DFT results

We ran GGA-PBEsol on AgNi2IO6 in #146 (remark: not the ground state; doubtful: the run may have ended in a false, metastable or unconverged electronic or spin state) and found that its lattice parameter a is 5.229 Å, its unit cell dimension c is 14.38 Å and its crystallographic density D_x is 6.555 g/cm³.

We ran r²SCAN on MgZn4Se2Te3 in C2/m (at 1.5 GPa) and found that its lattice parameter a is 13.12 Å, its unit cell dimension b is 3.865 Å, its unit cell dimension c is 9.732 Å, its crystallographic density D_x is 6.322 g/cm³, its nearest-neighbor distance averaged over all atoms is 2.695 Å and its average distance from the Mg site to its 6 nearest neighbors is 2.799 Å.

When Sr2TaNbN2O4 in #103 (under an applied pressure of 5 GPa) is calculated with HSE, the lattice parameter a is 5.530 Å, the unit cell dimension c is 8.375 Å, the crystallographic density D_x is 7.018 g/cm³, the nearest-neighbor distance averaged over all atoms is 2.044 Å, the minimum distance from N to its nearest neighbors is 1.815 Å and the largest N–ligand distance in the first coordination shell is 1.872 Å.

When MgMnRu2 in R-3m is calculated with GGA-PBEsol, the lattice parameter a is 4.230 Å, the unit cell dimension c is 10.33 Å, the crystallographic density D_x is 8.760 g/cm³, the nearest-neighbor distance averaged over all atoms is 2.579 Å, the minimum distance from Mg to its nearest neighbors is 2.587 Å and the largest Mg–ligand distance in the first coordination shell is 2.588 Å.

When YCoIn5 in P4/mmm (+2.4% uniaxial strain along [001]) is calculated with r²SCAN, the lattice parameter a is 4.522 Å, the unit cell dimension c is 7.633 Å, the crystallographic density D_x is 7.682 g/cm³, the nearest-neighbor distance averaged over all atoms is 2.834 Å, the minimum distance from Y to its nearest neighbors is 3.197 Å and the largest Y–ligand distance in the first coordination shell is 3.269 Å. When unstrained YCoIn5 (P4/mmm) is measured, a = 4.551, c = 7.433 Å.

We ran GGA-PBEsol on Co6PtGe4 in P3m1 and found that its lattice parameter a is 3.949 Å, its unit cell dimension c is 10.39 Å, its crystallographic density D_x is 9.927 g/cm³, its nearest-neighbor distance averaged over all atoms is 2.340 Å, its minimum distance from Co to its nearest neighbors is 2.281 Å and its largest Co–ligand distance in the first coordination shell is 2.977 Å.

We ran GGA-PBEsol on FeCo3Al2 in #123 (+1% uniaxial deformation along [001]) and found that its lattice parameter a is 2.815 Å, its unit cell dimension c is 8.522 Å, its crystallographic density D_x is 7.049 g/cm³, its nearest-neighbor distance averaged over all atoms is 2.431 Å, its minimum distance from Al to its nearest neighbors is 2.452 Å and its largest Al–ligand distance in the first coordination shell is 2.474 Å.

We ran r²SCAN on LaLuAsBi in #160 (biaxially strained by +3% in the (0001) plane) and found that its lattice parameter a is 4.489 Å, its unit cell dimension c is 20.97 Å, its crystallographic density D_x is 8.139 g/cm³, its nearest-neighbor distance averaged over all atoms is 3.055 Å, its minimum distance from Bi to its nearest neighbors is 3.122 Å and its largest Bi–ligand distance in the first coordination shell is 3.298 Å.